DFT results

Compound & Space group & Case & Theory & Remark & Result & experimental value \\
\hline
beta-acetonitrile (C2H3N) & Cmc21 & at 6 GPa & r2SCAN+D3(BJ) & - & cell volume per atom 7.5 Å³ per atom & C2H3N (Cmc21) at ambient pressure: volume = 10.74 Å³/atom (206 K, diffraction) \\
TiFe$_{2}$Sn & P4/mmm & - & rVV10 & - & shear modulus (VRH average) 102.2 GPa; Young's modulus (Voigt–Reuss–Hill average) 257.6 GPa; second-order elastic constant C$_{11}$ 304.8 GPa; second-order elastic constant C$_{12}$ 110.3 GPa; second-order elastic constant C$_{13}$ 121.9 GPa; second-order elastic constant C$_{33}$ 289.3 GPa & - \\
UH2O4 & Cmce & +3% biaxial strain in the (100) plane, other dimensions held & DSH & - & computed E$_{g}$^dir 6.203 eV & - \\
ordered Na$_{0.25}$Li$_{0.75}$O & P$\bar{1}$ & P$\bar{1}$ configuration, 56% heteroatomic pairs & r2SCAN & doubtful & m$_{h}$* (harmonic average over directions) 2.302 m_e & - \\